Computed values

In5Al3N8 [C2/m] (C2/m order with 58% unlike pairs) was studied in DFT (r2SCAN), where its calculated density equals 6.778 g/cm^3, its average nearest-neighbor distance equals 2.037 Å, its a equals 10.93 Å, its cell length b equals 6.518 Å, its c-axis length equals 5.482 Å and its lattice angle β of the conventional cell equals 105.8 °.

A sheet of TaMoS4 (+1.5% biaxial strain in its plane) was studied in DFT (PBE), where its work function Φ equals 6.0 eV.

Within DFT (PBE), GaAl3 [C2/m] (+3% biaxial strain in the (001) plane) is found to have an electronic DOS in a window of about ±0.2 eV centered on the Fermi energy of 0.399 states/eV per atom, a strain energy of 9.990 meV atom⁻¹ and an average in-plane stress (tensile positive) of 3.011 GPa.

Within GW (G0W0 from PBE), InP ((110) in-plane biaxial strain of +2.4%) is found to have a calculated min. direct gap of 0.555 eV. In the lab, unstrained InP (F-43m) shows a band gap of 1.35 eV (300 K).

3C-BaRuO3 (under 4 GPa) was studied in PET-OMat-S (machine-learned potential), where its volume per atom equals 13 Å³ per atom. When BaRuO3 (R-3m) at ambient pressure is measured, the volume is 13.78 Å³/atom (diffraction).

LuRh2As2 [P4/nmm] was studied in DFT (PBE), where its E_form equals -0.8 eV per atom.

ordered InSb0.75P0.25 [P-43m] (+1.5% strain along the [110] axis, no transverse cell relaxation) was studied in MACE-MPA-0+D3(BJ) (machine-learned potential), where its strain energy equals 1.729 meV atom⁻¹ and its uniaxial stress (+ tensile, − compressive) equals 1.127 GPa.

Within vdW-DF, CuAu-ordered Ga0.5Al0.5N [P-4m2] (under biaxial strain of +2% in the (001) plane, other dimensions fixed) is found to have a wavenumber of the lowest-lying optical phonon at the Brillouin zone centre (negative if imaginary) of 244.1 cm⁻¹.

CsAu [Pm-3m] (-2.25% uniaxial deformation along [111]) was studied in DFT (PBEsol), where its me* equals 0.19 m_e.

ordered Ga0.5Al0.5As0.5Sb0.5 [R3m] was studied in PET-OMat-S (machine-learned potential), where its incompressibility equals 55 GPa.

L12 YPd3 was studied in r2SCAN+rVV10, where its electronic DOS in a window of about ±0.2 eV centered on the Fermi energy equals 0.469 states/eV per atom and its Fermi-surface average of vF equals 4.695 10⁵ m/s.

ordered Cd2Bi3I0.5Cl0.5 [C2] was studied in vdW-DF-cx (remark: doubtful: the gap is so narrow that the bands may be inverted), where its me* equals 0.29 m_e.

AlScInN3 [Imm2] was studied in PET-MAD-S 1.6+D3(BJ) (machine-learned potential), where its wavenumber of the lowest-lying optical phonon at the Brillouin zone centre (negative if imaginary) equals -119.3 cm⁻¹.

ordered Sn0.5Ge0.5 [F-43m] was studied in SevenNet-0 (machine-learned potential), where its arithmetic mean of the Voigt and Reuss shear moduli equals 11.67 GPa, its Hill-averaged Young's modulus equals 31.98 GPa, its elastic tensor component C11 equals 56.50 GPa, its elastic tensor component C12 equals 33.53 GPa and its elastic tensor component C44 equals 11.79 GPa.

Hf2Zr2NbN5 [R3m] ((0001) in-plane biaxial strain of -4.5%) was studied in SevenNet-0 (machine-learned potential), where its strain energy equals 46.96 meV atom⁻¹ and its average in-plane stress (tensile positive) equals -14.72 GPa.

CdPbS2 [P4/mmm] was studied in PET-MAD-S 1.6 (machine-learned potential), where its wavenumber of the lowest-lying optical phonon at the Brillouin zone centre (negative if imaginary) equals 18.73 cm⁻¹.

Within DFT (PBEsol), Pb2FeSe2Te [P3m1] is found to have an electronic DOS in a window of about ±0.2 eV centered on the Fermi energy of 0.913 states/eV per atom, a spin polarisation in the vicinity of the Fermi level of -62.97 % and a largest local spin magnetic moment μ_spin of 3.140 Bohr magnetons.

Within GFN1-xTB (tight binding), SnSi5C6 [Cm] (under biaxial strain of +2.4% in the (001) plane, other dimensions fixed) is found to have a harmonic average of the effective mass of holes over crystal directions of 0.887 m_e, a strain energy of 18.32 meV atom⁻¹ and an average in-plane stress (tensile positive) of 10.07 GPa.

Within rev-vdW-DF2, Mo3ReS8 [Imm2] ((010) in-plane biaxial strain of -2%) is found to have an electronic DOS in a window of about ±0.4 eV centered on the Fermi energy of 0.230 states/eV per atom, a strain energy of 10.57 meV atom⁻¹ and an average in-plane stress (tensile positive) of -4.835 GPa.

Pb2BiNbO6 [Pmm2] was studied in rVV10, where its me* equals 0.52 m_e.

Ca2SnO4 [Pbam] (sheared by +2.4% between the [100] and [010] axes) was studied in CHGNet 0.3.0+D3(BJ) (machine-learned potential), where its strain energy equals 1.406 meV atom⁻¹ and its shear stress τ equals 1.427 GPa.

Within DFT (PBE), TlPbI3 [Pm-3m] (lattice fixed to that of CsPbI3) is found to have a Voigt-Reuss-Hill Poisson ratio ν_VRH of 0.333, a polycrystalline longitudinal sound velocity of 1.996 km/s, a polycrystalline shear wave velocity of 0.999 km/s and an elastic-constant Debye temperature TD of 89.01 K.

A 2D form of W3S4Se2 (isotropic in-plane strain of +2.4%) was studied in GLLB-SC, where its calculated band gap equals 1.6 eV.

Within DFT (PBEsol), Ti2PdNiSi4 [Pm] (sheared by +2.25% between the [010] and [001] axes) is found to have an average nearest-neighbor distance of 2.377 Å, a shortest Si–neighbor distance in the first coordination shell of 2.271 Å and a longest Si bond length in the first coordination shell of 3.040 Å.